In experiments on Ba2BiO6Ta (R-3), the band gap is 3.2 eV (film, 40 nm, optical absorption). Calculations on monoclinic Ba₂BiO₆Ta (uniaxial strain ∥ [001]: +1.5%) with GLLB-SC yield a calculated smallest direct gap of 4.242 eV. Experimentally, Mg2SiO4 (forsterite, Pnma) has a band gap of 8.7 eV (300 K, normal-incidence specular reflectance). With hybrid DFT (HSE06), we obtain for trigonal Mg₂SiO₄ (dimagnesium silicate) (P3̄m1, no. 164) a calculated smallest direct gap of 6.673 eV and a hole mass (harmonic mean over directions) of 3.425 m_e. Calculations on C34H42N6NiS4 (P-1) (at 1.5 GPa) with DD-r²SCANH yield a calculated smallest direct gap of 2.262 eV. Calculations on TiPt2S2Se4 (Cm) (on the lattice of ZrPt2S2Se4) with M06-SX yield a calculated smallest direct gap of 1.532 eV. With PBEsol0, we obtain for trigonal Hf₄S₉SeSn (P3m1, no. 156) (at p = 2 GPa) a calculated smallest direct gap of 2.863 eV. With DFT (LDA), we obtain for orthorhombic Al₆AsSb₅ (Pmm2, no. 25) a calculated smallest direct gap of 0.867 eV. Calculations on rhombohedral Al₄CCl₆O (R3m, no. 160) (at p = 0.5 GPa) with r²SCAN+D4 yield a calculated smallest direct gap of 2.780 eV. When SrO (Fm-3m) is measured, the smallest direct gap is 5.79 eV (at X, at an unstated temperature, by optical measurements, on a single crystal). With hybrid DFT (HSE06), we obtain for hexagonal SrO (strontium monoxide) (P6₃/mmc, no. 194) (+2% biaxial (112̄0) strain at constant perpendicular cell length) a calculated smallest direct gap of 4.314 eV, a median energy of the optical transitions of 10.18 eV, an energy relative to the unstrained cell of 8.683 meV/atom and a mean in-plane stress, positive in tension of 4.164 GPa.